post-titanite CaGe2O5, substitutional Fe impurity at the Ge site (6-fold site), 1-in-8 replacement | MGGAC (remark: doubtful: the result may owe much to the strain of another method's geometry) | calculated width of the largest electronic gap close to E_F: 1.514 eV | calculated energy of the lowest unoccupied state relative to the highest occupied state: 1.514 eV
Zn2CaSrAs3 [P-1], neutral As vacancy (7-fold site), calculated in a cell of 28 atoms | HSE | calculated width of the largest electronic gap close to E_F: 0.564 eV | calculated energy of the lowest unoccupied state relative to the highest occupied state: 0.000 eV
ordered Hg0.5Zn0.5Se0.5Te0.5 [P-4m2], substitutional Cu impurity at the Zn site (next to 4 Te), 1-in-8 replacement | HSE | calculated width of the largest electronic gap close to E_F: 0.552 eV | calculated energy of the lowest unoccupied state relative to the highest occupied state: 0.000 eV
CsVCl6 [F-43m] | GGA-PBEsol | calculated width of the largest electronic gap close to E_F: 0.895 eV | calculated energy of the lowest unoccupied state relative to the highest occupied state: 0.895 eV
Cd2Hg2SeTe3 [P-4m2], Zn substituting for Hg, 1 in 8 | HSE | calculated width of the largest electronic gap close to E_F: 0.634 eV | calculated energy of the lowest unoccupied state relative to the highest occupied state: 0.634 eV
InGa5PAs5 [Pm] | HSE | calculated width of the largest electronic gap close to E_F: 1.302 eV | calculated energy of the lowest unoccupied state relative to the highest occupied state: 1.302 eV
ZnBeSe2 [Cm] | HSE | calculated width of the largest electronic gap close to E_F: 3.494 eV | calculated energy of the lowest unoccupied state relative to the highest occupied state: 3.494 eV
Cu2Mg2Ba3Sb4 [P-3m1], substitutional Bi impurity at the Sb site (4-fold site), 1-in-16 replacement | DD-RSH-CAM | calculated width of the largest electronic gap close to E_F: 0.707 eV | calculated energy of the lowest unoccupied state relative to the highest occupied state: 0.707 eV
HfScLuO5 [Cmc2_1], neutral Hf-on-Sc antisite, calculated in a cell of 32 atoms | GGA-PBEsol | calculated width of the largest electronic gap close to E_F: 4.580 eV | calculated energy of the lowest unoccupied state relative to the highest occupied state: 0.000 eV
MnRb2Se2 [Ibam], substitutional Co impurity at the Mn site, 1-in-6 replacement | HSE03 (remark: not the ground state) | calculated width of the largest electronic gap close to E_F: 2.419 eV | calculated energy of the lowest unoccupied state relative to the highest occupied state: 2.419 eV | M_tot per cell: 28 Bohr magnetons | highest spin magnetic moment among all atomic sites: 4.461 Bohr magnetons
ordered Mg0.5Cd0.25Zn0.25S [P3m1] | HSE | calculated width of the largest electronic gap close to E_F: 2.807 eV | calculated energy of the lowest unoccupied state relative to the highest occupied state: 2.807 eV
PdSe6Cl2 [P2_1/c], substitutional P impurity at the Se site (site 1 of 3), 1-in-24 replacement | HSE | calculated width of the largest electronic gap close to E_F: 1.277 eV | calculated energy of the lowest unoccupied state relative to the highest occupied state: 1.277 eV | M_tot per cell: 1 Bohr magnetons | highest spin magnetic moment among all atomic sites: 0.344 Bohr magnetons
γ-TeO2 [P212121] | CAM-B3LYP | calculated width of the largest electronic gap close to E_F: 7.236 eV | calculated energy of the lowest unoccupied state relative to the highest occupied state: 7.236 eV [experiment: TeO2 (P43212): band gap = 3.69 eV (powder, 295 K, diffuse reflectance)]
Hg6CdBeSe8 [P-42m], neutral Hg vacancy (site 3 of 3), calculated in a cell of 32 atoms | HSE | calculated width of the largest electronic gap close to E_F: 0.590 eV | calculated energy of the lowest unoccupied state relative to the highest occupied state: 0.000 eV
ZnLiKTe2 [I-4m2] | LDA | calculated width of the largest electronic gap close to E_F: 1.415 eV | calculated energy of the lowest unoccupied state relative to the highest occupied state: 1.415 eV
Cd3PCl3 [Pm] | B3LYP | calculated width of the largest electronic gap close to E_F: 2.160 eV | calculated energy of the lowest unoccupied state relative to the highest occupied state: 2.160 eV [experiment: Cd3PCl3 (phase not stated): optical gap = 2.7 eV (UV-visible absorption)]